Formula	Symmetry	Functional	Remark	Result	measured
Ge2MgNiO6	R3	r2SCAN+U	-	largest atomic moment 1.70 μB; magnetisation 0.00 T; lead of parallel spins over the best other order -2 meV per magnetic atom	-
NiPr2	C2/m	r2SCAN	4f moments left out	largest atomic moment 0.09 μB; magnetisation 0.06 T; size of the spin polarisation at Fermi level 2 %; lead of parallel spins over the best other order 6 meV per magnetic atom	-
AsNV3	Cmcm	r2SCAN	-	largest atomic moment 0.93 μB; magnetisation 0.00 T; size of the spin polarisation at Fermi level 0.00 %; lead of parallel spins over the best other order -15 meV per magnetic atom	-
dicalcium cuprate (Ca2CuO3)	Immm	r2SCAN+U	-	largest atomic moment 0.55 μB; magnetisation 0.00 T; lead of parallel spins over the best other order -177 meV per magnetic atom	ordered moment = 0.09 μB (quasi one-dimensional corner-sharing Cu-O chain structure, single crystal, for Cu, zero-field muon spin relaxation)